hexagonal AlAuCu6 (space group No. 187)
functional: PBEsol
lowest optical phonon at the zone centre (negative if imaginary): 83.15 cm⁻¹
resistivity from phonons at 300 K (in the basal plane): 5.655 μΩ cm
resistivity from phonons at 300 K (along c): 3.866 μΩ cm
electron-phonon coupling constant λ: 0.188
electrons' mean free path at 300 K: 21.91 nm

hexagonal Sc2AsSe (space group No. 194), cell parameters taken from Sc2AsTe
functional: r2SCAN
resistivity from phonons at 300 K (in the basal plane): 28.06 μΩ cm
resistivity from phonons at 300 K (along c): 138.9 μΩ cm
electron-phonon coupling constant λ: 0.340
electrons' mean free path at 300 K: 5.116 nm

Ba6GeO8 (space group Fm-3m)
functional: PET-OMat-S+D3(BJ) (machine-learned potential)
longitudinal speed of sound in a polycrystal: 4.855 km/s
transverse speed of sound in a polycrystal: 2.706 km/s
elastic Debye temperature: 327.1 K

cubic BiIrTi6 (space group No. 200), +1.5% biaxial (001) strain at constant perpendicular cell length
functional: PBEsol
remark: without LO-TO splitting
highest zone-center phonon: 301 cm-1

Zn4O3S (space group I-42m), at 12 GPa
functional: r2SCAN+D3(BJ)
lowest optical phonon at the zone centre (negative if imaginary): 102.1 cm⁻¹
mean electronic relative permittivity: 4.798
long-wavelength refractive index (mean over directions): 2.190

zinc-blende BN, -1% strain applied along the [111] axis
functional: r2SCAN
calculated band gap: 4.9 eV
experiment: unstrained BN (cubic, F-43m): band gap = 6.0 eV (uncertainty 0.5 eV, X-ray emission spectra)

Sb2CrO2Te3 (space group I4/mmm)
functional: HISS
volume: 21 Å³/atom

orthorhombic AlGa3Sb2Bi2 (space group No. 42)
functional: MACE-MPA-0 (machine-learned potential)
formation energy: -0.1 eV/atom

L12 Rh3Ta (space group No. 221)
functional: PBEsol+SOC
density of states within about 0.2 eV of the Fermi level: 0.518 states/eV per atom
mean Fermi velocity: 5.326 10⁵ m/s

rhombohedral AgRbF2 (space group No. 166)
functional: PBEsol
calculated smallest direct gap: 3.496 eV

tetragonal Zn4Hg3S7 (space group No. 119)
functional: PBEsol
volume: 22 Å³/atom

orthorhombic Sn2Ru3Si (space group No. 65)
functional: HSE06
volume: 15 Å³/atom

trigonal Zr2Se3Te (space group No. 156)
functional: HSE06+D3(BJ)
bulk modulus: 40 GPa

tetragonal Li2KSbS4 (space group No. 121)
functional: mBEEF
formation energy: -1.0 eV/atom

monoclinic Te3SeO8 (space group No. 6)
functional: SCAN+rVV10
remark: doubtful
electron effective mass: 0.89 m_e

GeSi3 (space group Cmme)
functional: PBEsol
volume: 22 Å³/atom

tetragonal Pb2Au2La (space group No. 139)
functional: HSEsol
remark: without LO-TO splitting
highest zone-center phonon: 149 cm-1

hexagonal Mg3N2 (space group No. 194), -1.5% isotropic strain within the (0001) plane
functional: LDA
energy relative to the unstrained cell: 5.759 meV/atom
mean in-plane stress, positive in tension: -4.939 GPa

monoclinic HfAl2O5 (space group No. 15)
functional: r2SCAN
static dielectric constant: 17

tetragonal AlAgZr2 (space group No. 123), +0.5% strain applied along the [110] axis
functional: EAM (force field)
volume: 21 Å³/atom

tetragonal AlRuW (space group No. 107)
functional: PBEsol
elastic Debye temperature: 447.9 K

tetragonal ZnCu2GeTe4 (space group No. 82), -0.5% isotropic strain within the (110) plane
functional: HISS
calculated band gap: 1.0 eV

tetragonal LaB2C2 (space group No. 127)
functional: MS-B86bl
volume: 12 Å³/atom
experiment: volume = 11.55 Å³/atom (diffraction)

orthorhombic TaZrSi2Te2 (space group No. 74)
functional: HSE06+D3(BJ)
density of states within about 0.4 eV of the Fermi level: 0.261 states/eV per atom
shear modulus (Hill average): 58.18 GPa
Young's modulus (Hill average): 140.3 GPa
highest zone-centre vibration of the computed cell: 422.3 cm⁻¹
energy of mixing from TaSiTe and ZrSiTe in the P4/nmm structure: 16.92 meV/atom
Poisson's ratio (Hill average): 0.206